DFT results

We ran HSE06@PBE on the (11-20) face of InAlN2 (space group P3m1) (8.3 Å thin film) and found that its ionization energy is 6.12 eV.

As measured, AlN (P63mc) has an ionisation energy of 9.5 eV (air-exposed epitaxial film, unchanged after sputter and anneal, synchrotron ARUPS). We ran PBEsol on the (10-10) surface of wurtzite AlN (space group P63mc) (13.5 Å film) and found that its ionization energy is 5.73 eV.

We ran PW91 on the (11-20) surface of Ga2NAs (space group P3m1) (7.1 Å film) and found that its ionization energy is 4.93 eV.

We ran PBE on the (11-20) surface of LaYO3 (space group P3m1) (7.6 Å film) and found that its ionization energy is 4.19 eV.

In the lab, CdS (P63mc) shows an ionisation energy of 7.26 eV (photoemission). When the (10-10) face of wurtzite CdS (space group P6_3mc) (14.3 Å thin film) is calculated with r2SCAN+D4, the ionization energy is 6.19 eV.

We ran PBEsol on the (11-20) face of MgZnTe2 (space group R3m) (6.6 Å thin film) and found that its ionization energy is 5.45 eV.

When the (10-10) face of wurtzite CdO (space group P6_3mc) (12.4 Å thin film) is calculated with PBE, the ionization energy is 5.46 eV.

When the (11-20) face of K4ZnAs2 (space group R-3m) (11.4 Å thin film) is calculated with PBE0@PBE, the ionization energy is 3.60 eV.

When a sheet of HfS2 (space group P63/mmc) (1 layer) is calculated with PBE+D3(BJ), the ionization energy is 6.89 eV.

When CsI (Pm-3m) is measured, the ionisation energy is 6.45 eV (photoelectric threshold). When the (110) face of CsCl-type CsI (space group Pm-3m) (16.5 Å thin film) is calculated with PBEsol, the ionization energy is 4.99 eV.

In experiments on GaN (P63mc), the ionisation energy is 7.5 eV (p-type; sum of electron affinity and band gap). We ran HSE06@PBE on the (10-10) face of wurtzite GaN (space group P6_3mc) (8.3 Å thin film) and found that its ionization energy is 6.54 eV.

We ran r2SCAN on the (11-20) face of TaWN2 (space group P3m1) (6.1 Å thin film) and found that its ionization energy is 3.84 eV.

When the (11-20) surface of Cd4S3Te (space group R-3m) (7.8 Å film) is calculated with PBEsol, the ionization energy is 5.02 eV.

When a 2D form of MoS2 is calculated with PBE, the ionization energy is 5.89 eV.

When the (100) face of Hg2ZnTe3 (space group Imm2) (9.1 Å thin film) is calculated with PBE, the ionization energy is 5.06 eV.

As measured, the (110) surface of CdTe (F-43m) has an ionisation energy of 5.8 eV ((110) face). We ran PBEsol on the (110) face of zinc-blende CdTe (space group F-43m) (11.6 Å thin film) and found that its ionization energy is 5.23 eV.

When the (001) surface of Sc2AlN3 (space group Immm) (18.5 Å film) is calculated with PBEsol, the ionization energy is 3.41 eV.

We ran PBE0@PBE on the (11-20) face of ZnHgSSe (space group R3m) (8.1 Å thin film) and found that its ionization energy is 6.72 eV.

When a 2D form of PbAs2Se2Te2 (space group R-3m) (1-layer) is calculated with r2SCAN+rVV10, the ionization energy is 5.25 eV.

We ran HSE06@PBE on the (110) face of GeSiO4 (space group C222_1) (15.2 Å thin film) and found that its ionization energy is 9.64 eV.

We ran r2SCAN+D3(BJ)-ATM on the (100) face of SrCl2 (space group Pnnm) (9.9 Å thin film) and found that its ionization energy is 7.75 eV.

We ran LDA on the (001) surface of ZrOS (space group P213) (11.3 Å film) and found that its ionization energy is 4.89 eV.

We ran PBE on the (11-20) face of CdHgSSe (space group P3m1) (6.5 Å thin film) and found that its ionization energy is 5.84 eV.

When the (0001) surface of InCu3O2 (space group R-3m) (13.1 Å film) is calculated with PBE, the ionization energy is 4.24 eV.